DFT results

Al4Ga2O9 in P-3c1 was studied in DFT-r2SCAN, where its average volume per atom equals 8.9 Å³/atom.

Ba3O4Zn in R-3c was studied in DFT-r2SCAN, where its average volume per atom equals 18.6 Å³/atom.

Within r2SCAN+rVV10, Ag2CdGeTe3Se in Cm is found to have an average volume per atom of 30.1 Å³/atom.

Within DFT-r2SCAN, beta-Ag2Te in P21/c is found to have an average volume per atom of 23.1 Å³/atom. Measurements on it find a volume of 22.61 Å³/atom (diffraction).

Ta2V3Ge in P63/mmc was studied in DFT-r2SCAN, where its average volume per atom equals 14.9 Å³/atom.

La3Mg3Ru2 in C2/m was studied in r2SCAN+rVV10, where its average volume per atom equals 25.4 Å³/atom.

Within MS2, Ga3Sc2Zn3 in Pmmm is found to have an average volume per atom of 16.2 Å³/atom.

Within r2SCAN+rVV10, Ag2PbSe3 in Cc is found to have an average volume per atom of 27.6 Å³/atom.

Bi8IrO28Si7 in P1 was studied in DFT-r2SCAN, where its average volume per atom equals 13.8 Å³/atom.

Within DFT-r2SCAN, Ti3CdC2 in P63/mmc is found to have an average volume per atom of 13.3 Å³/atom.

Bi3TeS2 in P-3m1 was studied in r2SCAN+D4, where its average volume per atom equals 30.1 Å³/atom.

Within DFT-r2SCAN, GaMgPd in Pnma is found to have an average volume per atom of 16.4 Å³/atom.

S8SnZr4 in R-3m was studied in r2SCAN+rVV10, where its average volume per atom equals 23.7 Å³/atom.

Within DFT-r2SCAN, Al2La3Mg in P4/mmm is found to have an average volume per atom of 29.0 Å³/atom.

Ca2GaPbN in P21/m was studied in r2SCANh, where its average volume per atom equals 21.8 Å³/atom.

Within r2SCAN+U, LiMn2O3 in P1 is found to have an average volume per atom of 9.8 Å³/atom.